Calculated properties

formula, symmetry, case, functional, remark, highest phonon wavenumber at q = 0 (without LO–TO splitting) [cm^-1], experiment
monoclinic BrCsF₂Sn, Cm, "uniaxial strain ∥ [010]: +1.5%, transverse dimensions constant", PBEsol, without LO-TO splitting, 394, -
trigonal C₅Si₃TiW, P3m1, -2.4% uniaxial deformation along [112̄0], SevenNet-l3i5 (machine-learned potential), without LO-TO splitting, 824, -
ZB AsGa, -, +2.25% [110]/[001] shear strain, vdW-DF3-opt1, without LO-TO splitting, 265, unstrained AsGa (F-43m): highest zone-centre phonon = 267.5 cm⁻¹ (zone-centre TO phonon)
hexagonal Ga₂STe, P6₃mc, "(0001) biaxial strain, ε = +2.4%", HSE06+D3, without LO-TO splitting, 300, -